formula & space group & system & measured & theory & remark & result \\
\hline
tetragonal WMo$_2$Pt intermetallic & P4/mmm & - & - & DFT (LDA) & - & Debye characteristic temperature from elastic data 394.4 K \\
cubic Hg$_3$Se$_2$Cl$_2$ & I2$_1$3 & lattice parameters set to Hg$_3$Te$_2$Cl$_2$ values & unstrained Hg3Se2Cl2 (I213): band gap = 3.2 eV (diffuse reflectance) & HISS+SOC & - & computed smallest direct gap 3.347 eV \\
hexagonal SrZnGa intermetallic & P6$_3$/mmc & - & - & DFT-HSE06 & doubtful: it relaxed to a cell whose proportions differ from the given one's by over 8% & volume per atom 25.1 Å³ per atom \\
tetragonal TiCo$_2$Pt intermetallic & P4/mmm & -0.75% isotropic strain within the (001) plane & - & EAM (force field) & doubtful: it relaxed to a cell whose proportions differ from the given one's by over 8% & strain energy per atom 0.658 meV/atom; average in-plane normal stress (+ tensile, − compressive) -1.068 GPa \\
Ta2Au3 & P4/nmm & - & - & LDA (VWN) & - & average DOS within approximately ±0.2 eV of the Fermi level 0.712 states/eV per atom \\
Rb2CaThO4 & P2/m & +3.6% biaxial strain in the (010) plane, other dimensions held & - & DFT-PBEsol & - & frequency of the lowest Γ-point optical mode (negative values denote imaginary frequencies) 27.41 cm-1; orientationally averaged electronic relative permittivity ε$_r$,∞ 3.564; orientationally averaged refractive index in the long-wavelength limit 1.888 \\
ScAl2CNO & R-3m & +3% uniaxial strain along [11-20] & - & SevenNet-l3i5+D3(BJ) (machine-learned potential) & - & strain energy per atom 8.323 meV/atom; uniaxial stress (tension positive) 8.016 GPa \\
orthorhombic vanadium tantalum phosphide (VTaP$_2$) & Imm2 & - & - & optB88-vdW & - & average DOS within approximately ±0.2 eV of the Fermi level 0.243 states/eV per atom; ⟨v$_F$⟩ 2.490 10⁵ m/s \\
tetragonal CsRbInGaO$_4$ & I$\bar{4}$ & at 3 GPa & - & optB88-vdW & - & computed smallest direct gap 2.341 eV \\
tetragonal LaAs$_2$O$_4$I & P4/mmm & - & - & DFT-PBEsol & - & volume per atom 16.1 Å³ per atom \\
trigonal Nb$_2$Ru intermetallic & P$\bar{3}$m1 & lattice parameters set to Hf$_2$Ru values & - & DFT-HSE06 & without LO-TO splitting & ω$_{max}$(Γ) 208 cm-1 \\
2H-NbSe2 & P63/mmc & +3% biaxial strain in the (0001) plane & - & r2SCAN+D3(BJ) & - & frequency of the lowest Γ-point optical mode (negative values denote imaginary frequencies) 18.40 cm-1 \\